| Crystal | Symmetry | System | Method | Remark | Atomic volume [Å³ per atom] | observed |
|---|---|---|---|---|---|---|
| HfTiMoCo | P4mm | - | PBEsol | - | 15.2 | - |
| NaLiInGaS4 | C2 | - | PBEsol | - | 23.3 | - |
| hexagonal ordered Hf$_{0.5}$Zr$_{0.5}$Sb$_{0.5}$As$_{0.5}$ | No. 187 | - | PBEsol | - | 21.4 | - |
| tetragonal MnLi$_{2}$SiSe$_{4}$ | No. 121 | - | r2SCAN | - | 23.1 | - |
| monoclinic Si$_{4}$H$_{8}$N$_{2}$S$_{2}$ | No. 15 | - | r2SCAN+rVV10 | - | 13.8 | - |
| Mn4HgO5 | I4/m | - | SevenNet-0 (machine-learned potential) | - | 12.3 | - |
| triclinic AgCu$_{3}$Ge$_{2}$S$_{4}$Se$_{2}$ | No. 1 | - | PBEsol | - | 19.8 | - |
| cubic Ti$_{3}$ZnLi$_{2}$O$_{8}$ | No. 198 | (001) biaxial strain, ε = -0.8% | rigid-ion Morse (force field) | - | 10.5 | - |
| V4Fe4Zn3Cu | I4mm | - | SevenNet-0 (machine-learned potential) | - | 12.7 | - |
| rhombohedral CuKC$_{2}$N$_{2}$ | No. 166 | - | r2SCAN | doubtful: two programs disagree under PBEsol | 22.4 | - |
| orthorhombic TaSrNO$_{2}$ | No. 26 | - | HSE06 | - | 13.2 | - |
| trigonal ordered RbZnP$_{0.5}$As$_{0.5}$ | No. 156 | - | PET-MAD-S 1.6 (machine-learned potential) | - | 29.2 | - |
| Ba5SrTi4O14 | Amm2 | at 4.5 GPa | PET-OMat-S (machine-learned potential) | - | 14.0 | - |
| trigonal V$_{5}$Ta | No. 164 | - | PET-OMat-S (machine-learned potential) | - | 14.3 | - |
| tetragonal In$_{2}$Ag$_{2}$Y | No. 139 | - | r2SCAN | - | 23.0 | - |
| hexagonal Fe$_{3}$VTa$_{2}$ | No. 194 | - | PBEsol | - | 13.0 | - |
| monoclinic Ba$_{6}$Se$_{4}$S | No. 12 | (100) biaxial strain, ε = +2% | vdW-DF3-opt1 | - | 38.4 | - |
| WC-type ZrTe | - | - | rMS-RPBEl | - | 23.9 | volume 23.63 Å³/atom (diffraction) |
| GaAl4N2As3 | I-4m2 | at 6 GPa | PET-OMat-S (machine-learned potential) | - | 16.3 | - |
| InPTe | C2/m | - | rev-vdW-DF2 | - | 28.5 | - |
| monoclinic In$_{6}$S$_{7}$ | No. 11 | - | MACE-MPA-0 (machine-learned potential) | - | 24.1 | volume 22.86 Å³/atom (diffraction) |
| tetragonal Pu$_{2}$SOF$_{2}$ | No. 115 | P$\bar{4}$m2 atomic arrangement with 100% mixed pairs | r2SCAN | - | 17.6 | - |
| Ta8Co2AlGa | P422 | -3% biaxial strain in the (001) plane | PBEsol | - | 15.4 | - |
| CrFePt2 | C2/m | - | PET-OMat-S (machine-learned potential) | - | 13.3 | - |
| Mg5ZnSSe5 | R3 | - | r2SCAN | - | 25.0 | - |
| hexagonal Ne | No. 194 | - | r2SCAN+D3(BJ) | doubtful: two programs disagree under rVV10 | 17.3 | - |
| C10H4Cl2N2S | P-1 | at 3 GPa | r2SCAN+D3(BJ) | - | 10.8 | C10H4Cl2N2S (P-1) at ambient pressure: volume 13.25 Å³/atom (299 K, diffraction) |
| triclinic C$_{14}$H$_{10}$Bi$_{4}$ | No. 2 | - | r2SCAN+D3(BJ) | doubtful: the k-mesh, or the interpolation on it, may be too coarse | 13.4 | - |
| tetragonal AlZn$_{3}$La | No. 107 | at 4 GPa | PBEsol | - | 18.3 | - |
| tetragonal Pd$_{8}$Cr | No. 139 | spins antiparallel between neighbouring (101) planes | PBEsol | - | 14.3 | - |
| monoclinic Nb$_{2}$FeS$_{6}$ | No. 8 | Cm atomic arrangement with 56% mixed pairs | r2SCAN+D3(BJ) | - | 18.3 | - |
| Nb5Ta | P-62m | - | r2SCAN | - | 18.5 | - |